DFT results

monoclinic Pb3Hg2S5 (space group C2/m, monoclinic)
functional: LDA
volume: 22.9 A^3/atom

tetragonal Sr2Zr2N5 (space group P4/mmm, tetragonal)
functional: SG4
volume: 16.0 A^3/atom

SrH2 (space group P63/mmc)
functional: vdW-DF3-opt2
volume: 13.4 A^3/atom
lab value: SrH2 (Pnma): volume = 14.93 Å³/atom (293 K, diffraction)

In4AlP4Sb (space group Imm2), at 4 GPa
functional: GFN1-xTB (tight binding)
volume: 25.1 A^3/atom